crystal & space group & case & lab value & method & remark & highest Γ-point phonon frequency [cm⁻¹] \\
\hline
MoSe2 & - & sheet, +1.2% uniaxial strain in its plane, at right angles to a shortest lattice vector & - & PET-OMat-S (machine-learned potential) & without LO-TO splitting & 345 \\
cubic MoW3 & Fm-3m, #225 & - & - & MACE-MPA-0 (machine-learned potential) & without LO-TO splitting & 217 \\
tetragonal Hf3SnO8 & I-42m, #121 & - & - & SevenNet-l3i5 (machine-learned potential) & without LO-TO splitting & 700 \\
tetragonal Pb3SnRu2O9 & P4/mmm, #123 & - & - & MACE-MPA-0 (machine-learned potential) & without LO-TO splitting & 705 \\
anatase TiO2 & I41/amd & at 8 GPa & TiO2 (anatase, I41/amd) at ambient pressure: highest zone-centre phonon 639 cm⁻¹ (powder, Raman) & DFT-PBE & without LO-TO splitting & 632 \\
Ag3AlO3 & R32 & - & - & SevenNet-0 (machine-learned potential) & without LO-TO splitting & 819 \\
trigonal Ga2NP & P3m1, #156 & on the lattice of Al2NP & - & PET-OMat-S (machine-learned potential) & without LO-TO splitting & 570 \\
trigonal Sc2InGaSe6 & P-3m1, #164 & - & - & AM05 & without LO-TO splitting & 319 \\
cubic RbKAu2 & Fm-3m, #225 & at 4 GPa & - & DFT-PBEsol & without LO-TO splitting & 139 \\
tausonite (strontium titanium oxide) & - & +2.4% uniaxial strain along [111] & unstrained SrTiO3 (cubic perovskite, Pm-3m): highest zone-centre phonon 546 cm⁻¹ (earlier experimental reports) & DFT (LDA) & without LO-TO splitting & 561 \\
trigonal HgZn3S3Se & P3m1, #156 & - & - & DFT-PBE & without LO-TO splitting & 315 \\
molybdenum(IV) sulfide & - & two-dimensional crystal, +1.6% biaxial strain in its plane & - & GFN1-xTB (tight binding) & without LO-TO splitting & 400 \\
orthorhombic Ag12Sn3Sb & Pmm2, #25 & - & - & PET-OMat-S (machine-learned potential) & without LO-TO splitting & 137 \\
Ga3AlP3Sb & P3m1 & - & - & GFN1-xTB (tight binding) & without LO-TO splitting & 442 \\
orthorhombic PbMg4Se5 & Imm2, #44 & - & - & MACE-MPA-0 (machine-learned potential) & without LO-TO splitting & 279 \\
alpha-quartz SiO2 & P3221 & -2.4% biaxial strain in the (0001) plane & unstrained SiO2 (P3221): highest zone-centre phonon 1157 cm⁻¹ (1.5 K, infrared reflectivity fit) & DFT-PBEsol & without LO-TO splitting & 1134 \\
orthorhombic GaAlSb2 & Pmn21, #31 & - & - & MACE-MPA-0+D3(BJ) (machine-learned potential) & without LO-TO splitting & 302 \\
trigonal MgCdSTe & P3m1, #156 & +3% biaxial strain in the (0001) plane, other dimensions held & - & DFT-PBE & without LO-TO splitting & 314 \\
LiScS2 & R-3m & -2% biaxial strain in the (0001) plane & - & DFT-PBE & without LO-TO splitting & 380 \\
tungsten disulphide & - & two-dimensional crystal, +3.2% uniaxial strain in its plane, at right angles to a shortest lattice vector & - & PET-OMat-S (machine-learned potential) & without LO-TO splitting & 421 \\
Ga3AlAs4 & Pmm2 & +2% biaxial strain in the (100) plane & - & DFT-PBE & without LO-TO splitting & 345 \\
rhombohedral Ru2RhAgAl4 & R-3m, #166 & - & - & SevenNet-0 (machine-learned potential) & without LO-TO splitting & 295 \\
tetragonal YSc2InN4 & I4/mmm, #139 & - & - & DFT-PBE & without LO-TO splitting & 525 \\
LiOH & P4/nmm & +1.5% uniaxial strain along [100] & unstrained LiOH (P4/nmm): highest zone-centre phonon 3678 cm⁻¹ (powder, infrared absorption) & PBE+D3(BJ) & without LO-TO splitting & 3779 \\
BO2N & - & sheet, +1% uniaxial strain in its plane, at right angles to a shortest lattice vector & - & SevenNet-0 (machine-learned potential) & without LO-TO splitting & 1039 \\
hexagonal indium metal & P6/mmm, #191 & - & - & DFT-PBE & without LO-TO splitting & 93 \\
gallium(III) antimonide & - & -0.75% biaxial strain in the (110) plane & unstrained GaSb (zinc blende, F-43m): highest zone-centre phonon 225.6 cm⁻¹ (Raman scattering) & PET-OMat-S+D3(BJ) (machine-learned potential) & without LO-TO splitting & 227 \\
chalcopyrite magnesium silicon nitride & I-42d, #122 & at 7.5 GPa & MgSiN2 (wurtzite-derived orthorhombic, Pna21) at ambient pressure: highest zone-centre phonon 1026 cm⁻¹ (powder, Raman) & DFT-PBE & without LO-TO splitting & 885 \\
rhombohedral Bi & R-3m & at 3 GPa & Bi (rhombohedral, R-3m) at ambient pressure: highest zone-centre phonon 90 cm⁻¹ (single crystal, 300 K, Raman scattering) & SevenNet-l3i5 (machine-learned potential) & without LO-TO splitting & 97 \\
rhombohedral Cs6OI4 & R-3c, #167 & - & - & SevenNet-0 (machine-learned potential) & without LO-TO splitting & 153 \\
orthorhombic K2PtSeS & Pmmm, #47 & -2.4% biaxial strain in the (001) plane & - & PET-OMat-S (machine-learned potential) & without LO-TO splitting & 332 \\
CuPt-type InGaAs2 & - & - & - & MACE-MPA-0 (machine-learned potential) & without LO-TO splitting & 238 \\